{"compound": "TiGaB", "space_group": "P-6m2", "system": "-1% biaxial strain in the (0001) plane", "method": "PBEsol", "atomic volume [Å^3/atom]": 11.8}
{"compound": "BaNbBiO6", "space_group": "P312", "method": "r2SCAN", "atomic volume [Å^3/atom]": 16.6}
{"compound": "Cu2SnS3", "space_group": "Imm2", "system": "at 12 GPa", "lab value": "Cu2SnS3 (Cc) at ambient pressure: volume 20.11 Å³/atom (diffraction)", "method": "LDA", "atomic volume [Å^3/atom]": 17.0}
{"compound": "Ti3Mo", "space_group": "Immm", "method": "LDA", "atomic volume [Å^3/atom]": 15.7}
{"compound": "HfO2", "space_group": "C2/m", "lab value": "HfO2 (P21/c): volume 11.53 Å³/atom (diffraction)", "method": "r2SCAN+rVV10+SOC", "atomic volume [Å^3/atom]": 14.4}
{"compound": "LaBiO2I2", "space_group": "P4mm", "method": "r2SCAN+rVV10", "atomic volume [Å^3/atom]": 25.5}
{"compound": "BaSrZrPdO6", "space_group": "F-43m", "method": "HSE06", "atomic volume [Å^3/atom]": 13.2}
{"compound": "WRu3Al2", "space_group": "P4/mmm", "system": "-1% biaxial strain in the (100) plane", "method": "r2SCAN+SOC", "atomic volume [Å^3/atom]": 13.7}
{"compound": "GaAlNAs", "space_group": "P3m1", "method": "r2SCAN+D3(BJ)-ATM", "atomic volume [Å^3/atom]": 16.4}
{"compound": "Nb2CSb MAX phase", "space_group": "P6_3/mmc", "method": "MS1", "atomic volume [Å^3/atom]": 15.7}
{"compound": "Ag3NbS2TeSe", "space_group": "Cm", "method": "PBEsol", "atomic volume [Å^3/atom]": 27.5}
{"compound": "AlGa5N6", "space_group": "R3", "method": "GAM", "atomic volume [Å^3/atom]": 11.9}
{"compound": "Ca3AgGa2", "space_group": "P4/mmm", "method": "MACE-MPA-0 (machine-learned potential)", "atomic volume [Å^3/atom]": 25.1}
{"compound": "TeBiI", "space_group": "P3m1", "method": "r2SCAN+rVV10", "atomic volume [Å^3/atom]": 38.6}
{"compound": "In3AlAs3P", "space_group": "Pmm2", "method": "PBEsol", "atomic volume [Å^3/atom]": 26.0}
{"compound": "CdGaAsS", "space_group": "R3m", "method": "PBEsol", "atomic volume [Å^3/atom]": 23.6}
{"compound": "CaCuGe", "space_group": "P4/nmm", "lab value": "CaCuGe (Pna21): volume 19.46 Å³/atom (diffraction)", "method": "r2SCAN", "atomic volume [Å^3/atom]": 19.9}
{"compound": "CdAsO2Cl", "space_group": "P2_1/m", "method": "SevenNet-0+D3(BJ) (machine-learned potential)", "atomic volume [Å^3/atom]": 17.1}
{"compound": "LaIrSb", "space_group": "P6_3/mmc", "method": "r2SCAN+rVV10", "atomic volume [Å^3/atom]": 24.7}
{"compound": "PtH2Br2", "space_group": "Cmmm", "method": "r2SCAN+D3(BJ)", "atomic volume [Å^3/atom]": 18.0}
{"compound": "Pt3Au", "space_group": "Cmmm", "method": "r2SCAN+SOC", "atomic volume [Å^3/atom]": 15.8}
{"compound": "BaIrRhO6", "space_group": "P312", "method": "LDA", "atomic volume [Å^3/atom]": 14.2}
{"compound": "InGa3AsSb3", "space_group": "R3m", "method": "LDA", "atomic volume [Å^3/atom]": 27.9}
{"compound": "V2Pd2C", "space_group": "R-3m", "method": "PET-OMat-S (machine-learned potential)", "atomic volume [Å^3/atom]": 12.6}